At the MACE-MPA-0 (machine-learned potential) level, Zr3TiSe8 (Cmmm) (remark: without LO-TO splitting) shows a highest zone-center phonon of 208 cm-1.
According to rev-vdW-DF2, Y2OIBr (C2/m) has a volume of 27.2 Å³/atom.
According to r²SCAN, TiRh (P4/mmm) (+2% biaxial strain in the (001) plane) has a volume of 14.9 Å³/atom. When unstrained TiRh (P4/mmm) is measured, the volume is 14.95 Å³/atom (diffraction).
According to MACE-MPA-0+D3(BJ) (machine-learned potential), O6Pb2ScTa (I4/m, #87) has an energy relative to the Fm-3m structure of -15.70 meV/atom.
According to HSE06, n = 2 Ruddlesden–Popper Ba3Hf2S7 (+2.4% shear deformation between [110] and [001]) has a calculated smallest direct gap of 1.749 eV, an energy relative to the unstrained cell of 1.269 meV/atom and a shear stress of 0.647 GPa.
According to optPBE-vdW, C4H5N3O2 (P1, #1) (3 GPa) (remark: doubtful: it relaxed to a cell whose proportions differ from the given one's by over 8%) has a volume of 8.4 Å³/atom. As measured, C4H5N3O2 (P1) at ambient pressure has a volume of 9.69 Å³/atom (105 K, diffraction).
According to PET-MAD-S 1.6 (machine-learned potential), NaInAs (C2/m) (-0.5% biaxial strain in the (001) plane) has a volume of 24.9 Å³/atom.
At the r²SCAN level, CoFeIn (I4mm, #107) shows a bulk modulus of 125 GPa.
At the PBEsol level, BiPSc2 (P63/mmc, #194) shows a bulk modulus of 82 GPa.
At the rev-vdW-DF2 level, Ga6S2Se2Te5 (C2/m, #12) shows a formation energy of -0.34 eV/atom.
According to MVS, C16H4I4N4 (P-1) has a calculated smallest direct gap of 1.753 eV.
According to PBEsol, AgLa2Tb (P4/mmm, #123) has a density of states within about 0.2 eV of the Fermi level of 2.683 states/eV per atom, a mean Fermi velocity of 1.325 10⁵ m/s, a spin polarisation near the Fermi level of -53.01 %, a largest spin moment on one atom of 6.098 μB and an energy relative to the I4/mmm structure of 21.70 meV/atom.
According to HSE06, La2Co4MgZn (Amm2) (remark: doubtful) has a formation energy of 0.00 eV/atom.
According to PET-MAD-S 1.6 (machine-learned potential), Ag2Rb2Se4Sn (C222, #21) has a volume of 31.4 Å³/atom.
At the SevenNet-0 (machine-learned potential) level, Ni2CoGe (F-43m) (remark: without LO-TO splitting) shows a highest zone-center phonon of 210 cm-1.
According to r²SCAN, CsCl3 (R-3m) has a volume of 49.2 Å³/atom.